Calculated properties

| formula | symmetry | system | functional | remark | result | experimental value |
|---|---|---|---|---|---|---|
| Mn2Pt2SnSb | R3m | Cr substituting for Mn (site 1 of 2), 25% Cr | GGA-PBEsol | - | density of states within about 0.4 eV of the Fermi energy 0.507 states/eV per atom; spin polarisation of the electronic states near the Fermi level 35.57 %; net spin magnetic moment per cell 13.82 μ_B; maximum spin magnetic moment on a single atom 3.677 μ_B | - |
| ZrTiO4 (zirconium titanate) | No. 119 | (100) face, 5.9 Å film | GGA-PBE | - | calculated E_g^dir 2.819 eV | bulk ZrTiO4 (alloy, Pbcn): band gap 3.65 eV (diffuse reflectance at room temperature) |
| Al2O3 | R3m | (11-20) surface, 4.5 Å film | HSE06@PBE | - | conduction band minimum below the vacuum level 3.02 eV | Al2O3 (amorphous): electron affinity 3 eV |
| Al2GaInO6 | No. 8 | - | GGA-PBEsol | - | mean separation ⟨d⟩ between gallium and its 6 closest neighbors 2.032 Å; mean separation ⟨d⟩ between indium and its 6 closest neighbors 2.149 Å | - |
| InAl2Sb3 | P3m1 | - | LAK | - | calculated largest energy gap near the Fermi level 1.284 eV; calculated E_gap (HOMO-LUMO) 1.284 eV | - |
| S2Se2Te3Zn7 | No. 1 | - | HSE | - | calculated largest energy gap near the Fermi level 2.022 eV; calculated E_gap (HOMO-LUMO) 2.022 eV | - |
| Ge5Si9 | No. 5 | - | TPSS | doubtful: it includes the strain energy of another functional's geometry | formation energy from the elements 0.01 eV atom⁻¹ | - |
| HfN2Zr | No. 123 | - | PET-OMAD-S (machine-learned potential) | - | incompressibility 255 GPa | - |
| Al3As3GaSb (010) surface | No. 8 | 10.2 Å film | PBE+D3(BJ) | - | IP 4.95 eV | - |
| Ru2TaTi | No. 123 | - | r²SCAN | - | density of states within about 0.2 eV of the Fermi energy 0.749 states/eV per atom; Fermi velocity averaged over the Fermi surface 3.096 10⁵ m/s | - |
| PdPtS4 | No. 10 | two-dimensional (2D) nanosheet, 2 layers | rev-vdW-DF2 | - | IP 5.77 eV | - |
| perovskite gadolinium scandate (100) surface | - | 5.8 Å film | GGA-PBE | - | specific surface energy 1.11 J m-2 | - |
| Al3GaHf8Zr4 | No. 42 | - | r²SCAN | - | cell volume per atom 20.8 Å³ per atom | - |
| MoO12W3 | No. 8 | point defect N_O (site 6 of 7), 4.17% N | r²SCAN | - | net spin magnetic moment per cell 1 μ_B | - |
| Fe2Co6NiSi3 | P-3m1 | - | PET-OMat-S (machine-learned potential) | - | formation energy from the elements -0.35 eV atom⁻¹ | - |
| Bi2In5P3 (100) surface | No. 119 | 4.4 Å film | GGA-PBEsol | - | conduction band minimum below the vacuum level 3.73 eV | - |